Calculated properties

formula, symmetry, case, expt., functional, remark, result
SrMgAg intermetallic, P4/nmm, "(100) surface, 6.8 Å thick layer", -, PET-OMat-S (machine-learned potential), -, surface formation energy 0.55 J/m^2
Fe2Ni7 intermetallic, P-31m, "(0001) surface, 6.0 Å thick layer", -, optB88-vdW, -, work function Φ 4.79 eV
Nb4GaC3, P63/mmc, -, -, r²SCAN+SOC, -, D(E) averaged from about 0.4 eV below to about 0.4 eV above EF 0.294 states/eV per atom
wolframite-type nickel(II) molybdate, P2/c, "substitutional zirconium impurity at the nickel site, on 1 of 4 sublattice sites", "undoped NiMoO4 (P2/c): band gap 1.7 eV (polycrystal, 295 K, optical reflectance edge)", r²SCAN+rVV10, not the ground state, theoretical maximum bandgap in the neighbourhood of the Fermi energy 0.951 eV; theoretical energy of the lowest unoccupied state relative to the highest occupied state 0.000 eV
YLu2Ni3In3 intermetallic, Amm2, -, -, r2SCAN, -, D(E) averaged from about 0.4 eV below to about 0.4 eV above EF 0.641 states/eV per atom; energy relative to the composition-weighted average of YNiIn and LuNiIn in their P-62m forms 1.777 meV atom⁻¹
Rh2CoRu5Ni4, Cm, -, -, r2SCAN, -, D(E) averaged from about 0.4 eV below to about 0.4 eV above EF 1.191 states/eV per atom; spin polarization near the Fermi level -7.13 %; maximum site-projected spin moment 1.980 μ_B
B2 IrSc, -, "(110) surface, 11.3 Å thick layer", -, r2SCAN, -, surface formation energy 2.00 J/m^2
NbZr2CN2, I4/mmm, "(001) surface, 13.7 Å thick layer", -, HSE06, -, D(E) averaged from about 0.2 eV below to about 0.2 eV above EF 0.262 states/eV per atom
CaCoO, P42/mmc, -, -, optB88-vdW, -, net magnetization 0.33 μB per atom
FeCo5Ga6 intermetallic, Immm, "(001) surface, 12.0 Å thick layer", -, HISS, -, D(E) averaged from about 0.2 eV below to about 0.2 eV above EF 0.207 states/eV per atom
La4Pd2Ag5 intermetallic, P2/m, "(100) surface, 7.4 Å thick layer", -, HISS, -, work function Φ 3.72 eV
ordered Ga0.2Al0.8N, I-4, "(100) surface, 7.0 Å thick layer", -, HSE06, -, theoretical minimum direct band gap 1.704 eV
NbNi3 intermetallic, R-3m, -, -, PET-OMat-S (machine-learned potential), -, lowest Γ-point phonon frequency excluding acoustic modes (imaginary reported as negative) 98.75 1/cm
Zr3AlC2 MAX phase, P63/mmc, "Hg substituting for Al, 1 in 6", -, SevenNet-l3i5 (machine-learned potential), -, substitution energy 0.36 eV
Sc5Co2, C2/c, "(001) surface, 12.6 Å film", -, r²SCAN+rVV10, -, work function Φ 3.44 eV
La2AsSe, C2/c, -, -, AM05, doubtful: it includes the strain energy of another functional's geometry, E_form -1.84 eV/atom
La8SbP3Te4, R-3m, -, -, r²SCAN+D3(BJ)+SOC, -, D(E) averaged from about 0.4 eV below to about 0.4 eV above EF 0.418 states/eV per atom
NbZr3C2N2, P-6m2, -, -, PBEsol, -, C33 539.7 GPa; C44 136.4 GPa; Poisson's ratio (Hill) 0.249; polycrystalline longitudinal elastic wave velocity vl 8.065 km s⁻¹; vt (polycrystal) 4.665 km s⁻¹; elastic Debye temperature θD 677.3 K
ScAlGe (scandium aluminum germanide), P4/nmm, "(100) surface, 11.6 Å thick layer", -, LDA, -, work function Φ 3.94 eV
CoCu3Al4 intermetallic, P4/mmm, -, -, WC, doubtful: it includes the strain energy of another functional's geometry, E_form -0.27 eV/atom
LiLa2FeO6 (lithium lanthanum iron oxide), R-3, "substitutional bismuth impurity at the lithium site, on 1 of 4 sublattice sites", -, vdW-DF, not the ground state, total spin magnetic moment of the cell 14 μ_B; maximum site-projected spin moment 3.052 μ_B
Co2PdAl3 intermetallic, P4/mmm, -, -, HSE12s, -, theoretical band gap 0.00 eV
orthorhombic caesium lead chloride, Pnma, "substitutional aluminum impurity at the lead site, 12.5% Al-doped", -, PBEsol, -, unit-cell parameter a 7.805 angstrom; unit cell dimension b 10.99 angstrom; lattice parameter c 7.741 angstrom; mean dopant–neighbour distance over the 6 closest atoms 2.449 angstrom; atomic volume change ΔΩ/Ω0 -3.369 %
spinel VMg2O4, -, "substitutional silicon impurity at the magnesium site, on 1 of 8 sublattice sites", -, mBEEF, doubtful: it includes the strain energy of another functional's geometry, substitution energy 0.76 eV
4Hb-tantalum disulphide, P6_3/mmc, "substitutional zinc impurity at the tantalum site (site 2 of 2), on 1 of 12 sublattice sites", -, BEEF-vdW, doubtful: it includes the strain energy of another functional's geometry, substitution energy 3.42 eV
PtNi3Cu2Al4 intermetallic, P3m1, "(11-20) surface, 6.0 Å thick layer", -, HSE06, doubtful: it includes the strain energy of another functional's geometry, surface formation energy 1.54 J/m^2
La3GaO, C2/m, "neutral La vacancy (15-fold site), 30-atom cell", -, AM05, -, D(E) averaged from about 0.4 eV below to about 0.4 eV above EF 0.992 states/eV per atom
Ir2Pt intermetallic, I4/mmm, "(100) surface, 6.8 Å thick layer", -, r2SCAN, -, D(E) averaged from about 0.2 eV below to about 0.2 eV above EF 1.462 states/eV per atom
CuAl7 intermetallic, Fm-3m, -, -, MGGAC, "doubtful: the k-mesh, or the interpolation on it, may be too coarse", D(E) averaged from about 0.4 eV below to about 0.4 eV above EF 0.287 states/eV per atom
Y5ZrSb6 (yttrium zirconium antimonide), C2/m, "(010) surface, 19.3 Å thick layer", -, r2SCAN, -, surface formation energy 1.10 J/m^2
Ba2MoWO6, Fm-3m, -, -, PET-OMat-S (machine-learned potential), -, bulk modulus 144 GPa
ScZrRuCo intermetallic, F-43m, "(110) surface, 11.2 Å thick layer", -, HSE06, -, theoretical band gap 0.00 eV